Calculations on Ga<sub>4</sub>P<sub>2</sub>AsSb (R3m, rhombohedral) with GGA-PBE yield a volume of 23.7 Å³/atom.
Calculations on ZrSnGeSi3N8 (Pm) with r2SCAN+rVV10 yield a mean electron mass of 0.40 m_e.
Calculations on Zn substituting for Pd in Ag4PdCuSn2 (Pm) (1 in 4) with GGA-PBEsol yield a density of states within about 0.4 eV of the Fermi level of 0.291 states/eV per atom.
Calculations on a (001)-oriented surface of TiNbN<sub>2</sub> (I4<sub>1</sub>/amd, tetragonal) (t<sub>film</sub> = 4.3 Å) with GGA-PBEsol yield a surface energy of 1.42 J/m2.
Calculations on ZrGeO4 (Cmmm) with rigid-ion Morse (force field) yield a shear modulus (Hill average) of 135.3 GPa and a Young's modulus (Hill average) of 348.6 GPa.
Calculations on a freestanding sheet of SnGe<sub>3</sub>S<sub>2</sub>Se<sub>2</sub> (Pm, monoclinic) (1 ML) with rVV10 (remark: doubtful) yield an electron affinity of 3.53 eV.
With GGA-PBEsol, we obtain for a sheet of InGaSTe a calculated band gap of 0.00 eV.
Calculations on a freestanding sheet of Sb<sub>2</sub>O<sub>2</sub>BrI (P4mm, tetragonal) (1 ML) with RPBE+D3 (remark: doubtful) yield an ionization energy of 6.68 eV.
Calculations on NiAgAl<sub>2</sub> (R3m, rhombohedral) with MACE-MPA-0 (machine-learned potential) yield a bulk modulus of 103 GPa.
With HSE06, we obtain for a (11-20)-oriented surface of In<sub>3</sub>PAs<sub>2</sub> (P3m1, trigonal) (t<sub>film</sub> = 8.5 Å) an ionization energy of 5.42 eV.
Calculations on a neutral S vacancy (site 3 of 5) in W3MoS5Se3 (Cm) (24-atom cell) with HSE06 yield a calculated widest gap near the Fermi level of 1.081 eV and a calculated gap between filled and empty levels of 1.081 eV.
With PBE+D3(BJ), we obtain for a (010)-oriented surface of Li<sub>3</sub>Ga<sub>2</sub>AlO<sub>6</sub> (C2/m, monoclinic) (t<sub>film</sub> = 8.6 Å) an ionization energy of 5.72 eV.
Experiment gives TiO2 (anatase, I41/amd) an ionisation energy of 7.3 eV (valence band maximum relative to vacuum). Calculations on a (100)-oriented surface of titanium dioxide-B (t<sub>film</sub> = 11.6 Å) with HSE06 (remark: doubtful: the cell's symmetry or starting geometry may have kept it from a lower structure) yield an ionization energy of 7.02 eV.
With PET-OMAD-S (machine-learned potential), we obtain for the (110) surface of SrMg (Pm-3m) (8.9 Å film) a surface energy of 0.41 J/m2.
With PBE0, we obtain for La substituting for Ba in BaH2 (Pnma) (1 in 8) a calculated widest gap near the Fermi level of 3.707 eV and a calculated gap between filled and empty levels of 0.000 eV.
Calculations on a (111)-oriented surface of alpha′-Ag<sub>3</sub>In (t<sub>film</sub> = 7.3 Å) with SevenNet-0 (machine-learned potential) yield a surface energy of 0.58 J/m2.
With GGA-PBE, we obtain for a (100)-oriented surface of Pb<sub>2</sub>SnSe<sub>3</sub> (Immm, orthorhombic) (t<sub>film</sub> = 8.5 Å) an electron affinity of 3.52 eV.
With r²SCAN, we obtain for a (010)-oriented surface of MgAl<sub>2</sub> (Cmmm, orthorhombic) (t<sub>film</sub> = 6.3 Å) a work function of 3.98 eV.
Calculations on a freestanding sheet of Zr<sub>2</sub>N<sub>2</sub>ClBr (R3m, rhombohedral) (2 ML) with HSE06 yield a calculated band gap of 2.48 eV.
Calculations on Si<sub>6</sub>Ge<sub>5</sub>C (C2, monoclinic) with GGA-PBEsol yield an energy of mixing from SiGe and SiC in the Imm2 structure of 50.05 meV/atom.
Calculations on a freestanding sheet of Zr<sub>2</sub>Ti<sub>2</sub>Te<sub>3</sub>Se<sub>5</sub> with revPBE (remark: doubtful: it includes the strain energy of another functional's geometry) yield an energy of mixing from ZrTiSe4 and ZrTiTe4 as such sheets of 4.388 meV/atom.
Calculations on Al substituting for Zn in Zn<sub>2</sub>SSe (P-4m2, tetragonal) (biaxial ε<sub>∥</sub> = +0.5% on (001), 12.5% Al) with GGA-PBE yield a lattice constant a of 3.974 Å, a lattice constant c of 5.651 Å, a mean distance from the doped site to its 4 nearest neighbours of 2.405 Å and a change in volume per atom of 1.702 %.
Calculations on Ge<sub>2</sub>SSe (P2<sub>1</sub>/m, monoclinic) with LAK (remark: doubtful: it includes the strain energy of another functional's geometry) yield an energy of formation of -0.16 eV/atom.
Calculations on Ir3Pd (Pm-3m) with GGA-PBE yield a volume of 14.7 Å³/atom.
Calculations on Pt substituting for Li in Li<sub>2</sub>PNO<sub>6</sub> (R32, rhombohedral) (Pt doping level: 12.5%) with r²SCAN yield a calculated gap between filled and empty levels of 0.000 eV.
With PBEsol+D3(BJ), we obtain for a (100)-oriented surface of zinc metasilicate (ZnSiO<sub>3</sub>) (C2/m, monoclinic) (t<sub>film</sub> = 17.6 Å) an electron affinity of 4.83 eV.
In the lab, CoSbS (Pbca) shows a = 5.836, b = 5.95, c = 11.656 Å (orthorhombic Pbca, synchrotron powder XRD refinement, on the paper's own axes) and a density of 6.9 g/cm³ (paracostibite, natural mineral, measured density). With GGA-PBEsol, we obtain for paracostibite cobalt antimony sulfide a lattice constant a of 5.751 Å, a lattice constant b of 5.887 Å, a lattice constant c of 11.51 Å, a density of 7.251 g/cm³, a mean distance to the nearest neighbour of 2.326 Å and a shortest distance between two atoms of 2.240 Å.
Calculations on a sheet of As4Se5S with GGA-PBEsol (remark: doubtful: it includes the strain energy of another functional's geometry) yield an energy of formation of -0.03 eV/atom.
Experiment gives MgZn2O3 (alloy, P63mc) a band gap of 3.99 eV (film, optical transmission). With LDA, we obtain for MgZn2O3 (Cm) a calculated band gap of 1.45 eV.
With MACE-MPA-0 (machine-learned potential), we obtain for copper indium oxide (CuInO<sub>2</sub>) (P3m1, trigonal) an energy of formation of -1.00 eV/atom.
With r²SCAN, we obtain for a (010)-oriented surface of ScAl<sub>5</sub>N<sub>6</sub> (C2/m, monoclinic) (t<sub>film</sub> = 4.4 Å) a mean distance to the nearest neighbour of 2.018 Å, a distance between the film's outermost nuclei of 2.953 Å and a shortest distance between two atoms of 1.982 Å.
With GGA-PBEsol, we obtain for Ga<sub>3</sub>Sc<sub>2</sub>AlN<sub>6</sub> (P31m, trigonal) (remark: without LO-TO splitting) a top optical phonon of 714 cm-1.